First-principles data

r2SCAN+D4 gives hexagonal ErSi₂ (+2% uniaxial strain along [0001]) a spin polarization P close to the Fermi level of -61.09 % and a maximum local spin moment of 2.518 μB. revTPSS predicts that NiPdFeMn (P4mm) has a formation energy from the elements of -0.06 eV atom⁻¹. DFT-PBEsol predicts that CdAg (Fd-3m) has a volume of 18.2 Å³/atom. When CdAg (Pm-3m) is measured, the volume is 18.46 Å³/atom (diffraction). WC gives Ti₂HfBa₃O₉ (Pmm2) (-0.8% biaxial strain in the (001) plane) a m_e* of 0.72 mₑ.